First-principles data

YSc2InN4 in I-4m2, tetragonal
functional: HSEsol
computed energy gap: 1.76 eV

WMo3S8 in P-6m2, hexagonal
functional: PET-OMat-S+D3(BJ) (machine-learned potential)
elastic constant C44: 12.89 GPa
νH: 0.240

TiTa2Nb2N5 in C2/m, +3% biaxial strain in the (010) plane
functional: SevenNet-0 (machine-learned potential)
ΔE vs. the undeformed cell: 33.81 meV per atom
mean in-plane stress σ∥ (positive = tensile): 15.63 GPa

cubic RbCdF3, [001]–[110] shear strain: +0.75%
functional: PBEsol
lowest optical phonon frequency at Γ (imaginary shown as negative): 53.20 cm⁻¹
orientationally averaged electronic relative permittivity εr,∞: 2.455
directionally averaged long-wavelength refractive index: 1.567

alpha-WP2, [010]–[001] shear strain: +2.25%
functional: PBE
electronic DOS in a window of about ±0.2 eV centered on the Fermi energy: 0.302 states/eV per atom
ΔE vs. the undeformed cell: 1.821 meV per atom
τ: 1.762 GPa

CaSrTi2O6 in Amm2, -3% biaxial strain in the (001) plane
functional: r2SCAN
average electron effective mass: 0.65 m_0

BaAg2S2 in P-3m1, trigonal
functional: GW (G0W0 from PBE)
computed energy gap: 1.61 eV

cubic perovskite PbSnO3
functional: revPBE
V/N: 14.7 Å³/atom
measured: PbSnO3 (Fd-3m): volume = 15.39 Å³/atom (diffraction)

BiSbSe3 in Cc, monoclinic, (100) plane strained biaxially by +2%, remaining dimensions unchanged
functional: WC
remark: doubtful: the gap is so narrow that the bands may be inverted
average electron effective mass: 0.50 m_0

ScNbO4 in Cmmm, orthorhombic
functional: SevenNet-0 (machine-learned potential)
incompressibility: 178 GPa

MnFe2Si in Fm-3m, cubic, ε_[111] = +2.4%, uniaxial
functional: MACE-MPA-0 (machine-learned potential)
ΔE vs. the undeformed cell: 6.429 meV per atom
uniaxial stress (tension positive): 7.678 GPa

InLiSe in C2/m, monoclinic
functional: PBEsol
computed energy gap: 0.00 eV

Hf3TiSSe7, freestanding sheet, biaxial strain ε∥ = +1%
functional: PBEsol
ΔE vs. the undeformed cell: 1.975 meV per atom
mean in-plane 2D stress (positive = tensile): 0.833 N/m

Ca3SiGe5 in R3, rhombohedral, under biaxial strain of -1.6% in the (0001) plane
functional: PBE+D3(BJ)
computed energy gap: 0.00 eV

hcp Sn in P6_3/mmc, hexagonal
functional: PBE
V/N: 28.6 Å³/atom
measured: Sn (I41/amd): volume = 27.06 Å³/atom (298 K, diffraction)

GeSi7 in R3m, rhombohedral
functional: PET-OMat-S (machine-learned potential)
V/N: 20.8 Å³/atom

Mg4GeSiO8 in F-43m, cubic
functional: SCAN
average electron effective mass: 0.38 m_0

Zn2SeTe in P3m1, trigonal, under biaxial strain of -0.75% in the (11-20) plane
functional: PBE
remark: without LO-TO splitting
top zone-centre optical mode: 202 cm⁻¹

HfRhGe in P-62m, +2% uniaxial strain along [0001], other dimensions held
functional: r2SCAN
average nearest-neighbour interatomic distance: 2.616 Å
shortest center-to-vertex distance in the Hf coordination polyhedron: 2.793 Å
longest Hf bond length in the first coordination shell: 3.384 Å

BaSrHg10 in P6/mmm, hexagonal
functional: PET-OMAD-S (machine-learned potential)
formation energy from the elements: -0.29 eV per atom

GeSi3 in P-4m2, +3% biaxial strain in the (100) plane
functional: GFN1-xTB (tight binding)
remark: doubtful: the gap is so narrow that the bands may be crossed or inverted
computed direct gap Eg,dir: 0.304 eV

MgZn3Se2Te2 in P3m1, trigonal, under biaxial strain of +1.6% in the (0001) plane
functional: PBEsol
computed direct gap Eg,dir: 0.691 eV

Mo3WS4Se4, freestanding sheet
functional: HSE06
computed direct gap Eg,dir: 2.219 eV

LiNiSeTe in R3m, rhombohedral, external pressure of 12 GPa
functional: AM05
electronic DOS in a window of about ±0.2 eV centered on the Fermi energy: 0.454 states/eV per atom
average vF: 4.885 10⁵ m/s

Cd2HgS2Se in P3m1, trigonal, under biaxial strain of +0.8% in the (0001) plane
functional: Stillinger-Weber (force field)
ΔE vs. the undeformed cell: 1.202 meV per atom
mean in-plane stress σ∥ (positive = tensile): 0.924 GPa

InAlPAs in Pmm2
functional: PBEsol
V/N: 24.0 Å³/atom

MgGeTi2O6 in R3, rhombohedral, under biaxial strain of +3% in the (11-20) plane
functional: HSE06
computed direct gap Eg,dir: 3.076 eV

PbGeMoO6 in P312, trigonal
functional: PET-MAD-S 1.6 (machine-learned potential)
lowest optical phonon frequency at Γ (imaginary shown as negative): -78.74 cm⁻¹

TaMoSe4 in P-6m2, -2.25% biaxial strain in the (0001) plane
functional: PBE+D3(BJ)
unit-cell parameter a: 3.278 Å
lattice parameter c: 12.76 Å
mass per unit volume: 8.293 g cm⁻³
average nearest-neighbour interatomic distance: 2.547 Å
shortest center-to-vertex distance in the Ta coordination polyhedron: 2.568 Å
longest Ta bond length in the first coordination shell: 2.568 Å

BaSrMoWO8 in I-4, tetragonal, fixed BaCaMoWO8 cell
functional: HSE06
computed direct gap Eg,dir: 5.549 eV

ZrSi3O8 in R3m, rhombohedral, fixed GeSi3O8 cell
functional: PBE
remark: doubtful
reciprocal of the direction-averaged inverse hole effective mass: 1.742 m_0

Ba2TiTaO6 in P4/mmm, tetragonal, under biaxial strain of -2% in the (110) plane
functional: PBEsol
(110) out-of-plane strain: 1.364 %